Computed values

| Formula | Space group | Case | experiment | Functional | Remark | Result |
|---|---|---|---|---|---|---|
| WGe<sub>2</sub> | I4/mmm, No. 139 | uniaxial strain ∥ [100]: +0.75% | - | HSE06 | - | density of states within about 0.2 eV of the Fermi energy 0.106 states/eV per atom; elastic strain energy 0.844 meV/atom; σ (uniaxial, tension positive) 2.481 GPa |
| SnGeS2Se2 | C2 | - | - | PBEsol | - | atomic volume 24.5 Å³/atom |
| Mo2S2SeTe | Cm | -1% biaxial strain in the (100) plane | - | r2SCAN+D3(BJ) | - | elastic strain energy 2.923 meV/atom; direction-averaged in-plane stress σ<sub>ip</sub> (positive for tension) -2.355 GPa |
| Cd<sub>2</sub>HgSSe<sub>2</sub> | P3m1, No. 156 | - | - | N12 | - | stiffness matrix element C44 14.33 GPa; isotropic Poisson ratio (VRH) 0.354; longitudinal acoustic velocity (polycrystalline average) 3.433 km/s; transverse sound velocity v<sub>t</sub> of the polycrystalline aggregate 1.631 km/s; Debye characteristic temperature from elastic data 180.9 K |
| MgCaZn<sub>3</sub>Se<sub>5</sub> | Imm2, No. 44 | - | - | SevenNet-l3i5 (machine-learned potential) | - | atomic volume 26.4 Å³/atom |
| ordered CsYS<sub>1.5</sub>Te<sub>0.5</sub> | P3m1, No. 156 | - | - | PBEsol | - | lowest zone-center optical phonon frequency (negative if imaginary) 39.53 cm⁻¹; mean high-frequency relative permittivity 5.970; long-wavelength refractive index n<sub>∞</sub> averaged over polarisation directions 2.443; Δn (n<sub>e</sub> − n<sub>o</sub>) -0.260 |
| Ti4ZnInN2 | P-6m2 | -3% uniaxial strain along [1-100] | - | r2SCAN | without LO-TO splitting | maximum zone-center phonon frequency (no LO-TO splitting) 630 cm⁻¹ |
| ordered LiZnAs<sub>0.5</sub>P<sub>0.5</sub> | Cm, No. 8 | - | - | HSE06 | - | atomic volume 16.0 Å³/atom |
| LiAgGa<sub>2</sub>Se<sub>4</sub> | I-4, No. 82 | - | - | MACE-MPA-0 (machine-learned potential) | without LO-TO splitting | maximum zone-center phonon frequency (no LO-TO splitting) 302 cm⁻¹ |
| ZnSnF<sub>6</sub> | P312, No. 149 | - | - | vdW-DF2 | - | Debye characteristic temperature from elastic data 332.0 K |
| BaNi2Si | R-3m | - | - | MACE-MPA-0 (machine-learned potential) | without LO-TO splitting | maximum zone-center phonon frequency (no LO-TO splitting) 326 cm⁻¹ |
| TlClBr<sub>2</sub> | P1, No. 1 | - | - | rVV10 | - | computed band gap E<sub>g</sub> 1.05 eV |
| cubic CdS | F-43m, No. 216 | - | volume = 24.81 Å³/atom (diffraction) | HSE06 | - | atomic volume 25.5 Å³/atom |
| ScBr<sub>3</sub> | Pm-3m, No. 221 | - | - | PBEsol | without LO-TO splitting | maximum zone-center phonon frequency (no LO-TO splitting) 174 cm⁻¹ |
| 4H-ZnS | P6<sub>3</sub>mc, No. 186 | uniaxial strain ∥ [11-20]: +1.2% | unstrained ZnS (F-43m): thermal conductivity = 27.2 W/(m K) (298 K, multispectral-grade CVD); unstrained ZnS (phase not stated): thermal conductivity = 0.27 W/(cm K) (300 K, pulse method); unstrained ZnS (wurtzite, P63mc): thermal conductivity = 27 W/(m K) (in the basal plane) | r2SCAN | - | lowest zone-center optical phonon frequency (negative if imaginary) 56.67 cm⁻¹; mean κ<sub>lat</sub> (T = 300 K) 29.27 W/(m K); lattice thermal conductivity perpendicular to the c axis at 300 K 30.04 W/(m K); κ<sub>L</sub> along the c axis at 300 K 27.73 W/(m K); average lattice thermal conductivity of the isotopically pure crystal at 300 K 31.72 W/(m K) |
| CdAl<sub>4</sub>P<sub>4</sub>Se | R3m, No. 160 | - | - | WC | - | computed band gap E<sub>g</sub> 1.37 eV |
| VClBr3 | Pmn21 | at 4 GPa | - | r2SCAN+D3(BJ) | - | atomic volume 25.9 Å³/atom |
| LaAgSn | P63mc | - | - | TASK | - | density of states within about 0.2 eV of the Fermi energy 0.110 states/eV per atom |
| ordered Ge<sub>0.25</sub>Si<sub>0.75</sub> | P-6m2, No. 187 | biaxial ε<sub>∥</sub> = -3%, (0001) plane | - | PBEsol on HSE06 bands + spin-orbit coupling | doubtful | directionally averaged hole mobility at 300 K 3829 cm²/(V s); μ<sub>h</sub> (strain-plane average, 300 K) 5033 cm²/(V s) |
| LaAgAuSi<sub>2</sub> | F222, No. 22 | - | - | LDA | doubtful: it includes the strain energy of another functional's geometry | ΔH<sub>mix</sub> relative to LaAg<sub>2</sub>Si<sub>2</sub> (I4/mmm) and LaAu<sub>2</sub>Si<sub>2</sub> (I4/mmm) -14.41 meV/atom |
| Ta<sub>3</sub>In | P6<sub>3</sub>/mmc, No. 194 | - | - | AM05 | - | atomic volume 18.4 Å³/atom |
| ZnCdAs<sub>2</sub>O<sub>7</sub> | Cc, No. 9 | - | - | HSE06 | - | formation energy per atom -1.35 eV atom⁻¹ |
| RbLi2AsBr6 | R-3 | - | - | GAM | - | computed band gap E<sub>g</sub> 3.11 eV |
| ordered MgS<sub>0.4</sub>Te<sub>0.6</sub> | I-4m2, No. 119 | [110], [001] shear strain component = +3.6% | - | OFR2 | - | elastic strain energy 2.205 meV/atom; shearing stress (τ) 0.719 GPa |